Calculations on wurtzite AlN with HSE06 yield a computed smallest direct gap of 5.541 eV. Experimentally, it has a band gap of 6.2 eV (wurtzite, 300 K, direct). Calculations on zinc-blende BP [F-43m] with PBE+D4 yield a computed smallest direct gap of 3.467 eV. Measurements on BP (F-43m) find a smallest direct gap of 4.25 eV (film, photo- and electroreflectance). Calculations on stishovite (SiO2) (uniaxial strain ε = -1% along [100]) with GW (G0W0 from PBE) yield a computed smallest direct gap of 8.437 eV. Experiment gives unstrained SiO2 (P42/mnm) an optical gap of 8.75 eV (single crystal, 290 K, optical absorption threshold). With HSE06, we obtain for half-Heusler CoTiSb a computed smallest direct gap of 2.557 eV. With PBE, we obtain for CdMgS2 [P3m1] a computed smallest direct gap of 2.033 eV. With GW (G0W0 from PBEsol), we obtain for Li2CN2 [I4/mmm] (+2% uniaxial strain along [001], other dimensions held) a computed smallest direct gap of 5.954 eV. With r²SCAN, we obtain for rocksalt LaP [Fm-3m] (uniaxially strained by +1.5% along [001], zero transverse strain) (remark: doubtful: the gap is so narrow that the bands may be crossed or inverted) a computed smallest direct gap of 0.372 eV. With LDA, we obtain for GaYN2 [P3m1] (lattice parameters set to InGaN2 values) a computed smallest direct gap of 1.986 eV.